Computed values

At the DFT-r2SCAN level, chalcopyrite AuInTe2 shows a mean atomic volume of 33 Å³/atom.
According to DFT-HSE06, FeBiO4 (space group #88) (remark: doubtful) has a mean atomic volume of 11 Å³/atom.
According to DFT-r2SCAN, ordered Hf0.5Zr0.5Si2C3 (space group #8) has a mean atomic volume of 12 Å³/atom.
At the HISS level, NiCu5 (space group #65) (at 10 GPa) shows a mean atomic volume of 11 Å³/atom.
At the LAK level, Pt2Si3 (space group #194) (at 12 GPa) shows a mean atomic volume of 15 Å³/atom.
At the r²SCAN+rVV10 level, Mo2Ti3Hf2N7 (space group #160) shows a mean atomic volume of 10 Å³/atom.
According to DFT-r2SCAN, Cr2FeGaN (space group #123) (+1.2% biaxial strain in the (001) plane) has a mean atomic volume of 12 Å³/atom.
According to rVV10, C2N2Se3 (space group #62) (at 2 GPa) has a mean atomic volume of 19 Å³/atom. In experiments on C2N2Se3 (Pnma) at ambient pressure, the volume is 21.32 Å³/atom (125 K, diffraction).
According to DFT-PBEsol, Au3Cd2AsO6 (space group #12) has a mean atomic volume of 14 Å³/atom.
According to DFT-HSE06, CaPt2ZnGa (space group P4/nmm) has a mean atomic volume of 19 Å³/atom.
According to r²SCAN+rVV10, MnZnF4 (space group #30) (remark: not the ground state) has a mean atomic volume of 12 Å³/atom.
At the DFT-r2SCAN level, Li2SiSeO6 (space group #146) shows a mean atomic volume of 9 Å³/atom.
At the SevenNet-l3i5 (machine-learned potential) level, TmIn3 (space group #221) shows a mean atomic volume of 25 Å³/atom. Experiment gives it a volume of 23.72 Å³/atom (diffraction).
According to DFT-r2SCAN, rock salt yttrium monoantimonide has a mean atomic volume of 30 Å³/atom. Measurements on it find a volume of 29.28 Å³/atom (diffraction).
According to SOGGA, HgIn4As4Te (space group R3m) has a mean atomic volume of 29 Å³/atom.
According to SevenNet-l3i5 (machine-learned potential), YTiCu6 (space group #25) has a mean atomic volume of 15 Å³/atom.